Computed values

| Crystal | Space group | System | Functional | Remark | Result | observed |
|---|---|---|---|---|---|---|
| ordered In$_{0.75}$Ga$_{0.25}$P$_{0.25}$Sb$_{0.75}$ | Pmm2, No. 25 | (001)-plane biaxial strain: +2.25% | GGA-PBEsol | - | a-axis length 4.521 Å; b 4.527 Å; unit cell dimension c 12.21 Å; ρ$_{calc}$ 5.387 g/cm³; average nearest-neighbor distance ⟨d$_{NN}$⟩ 2.693 Å; minimum first-shell distance around P 2.627 Å | - |
| orthorhombic FeSe$_2$ | - | under uniaxial strain of -1.2% in the [010] direction | GW (G0W0@PBE) | doubtful | computed energy band gap 0.62 eV | unstrained FeSe2 (Pnnm): band gap 0.9 eV |
| Cu3Au-type PtCu$_3$ | - | - | optB88-vdW | - | formation energy per atom -0.14 eV per atom | formation enthalpy -43.2 kJ/mol, or -0.112 eV per atom |
| rock-salt NaBr | Fm-3m | - | GGA-PBE | - | volume 27.6 A^3/atom | volume 26.65 Å³/atom (305 K, diffraction) |
| Hg$_2$CoNb$_2$O$_8$ | C2/c, No. 15 | - | r2SCAN meta-GGA | - | magnetization M 0.23 μB/atom | - |
| ordered In$_{0.25}$Ga$_{0.75}$Sb | Pm, No. 6 | under uniaxial strain of -1.5% in the [001] direction | GGA-PBE | - | volume 31.4 A^3/atom | - |
| GaAlNSb | Pmm2, No. 25 | - | GGA-PBE | - | volume 18.9 A^3/atom | - |
| WMoCuAl$_5$ | P4/mmm, No. 123 | - | SevenNet-l3i5 (machine-learned potential) | - | elastic stiffness coefficient c$_{11}$ 167.4 GPa; elastic stiffness coefficient c$_{12}$ 176.6 GPa; elastic stiffness coefficient c$_{13}$ 113.2 GPa; elastic stiffness coefficient c$_{33}$ 228.6 GPa; elastic stiffness coefficient c$_{44}$ 62.29 GPa | - |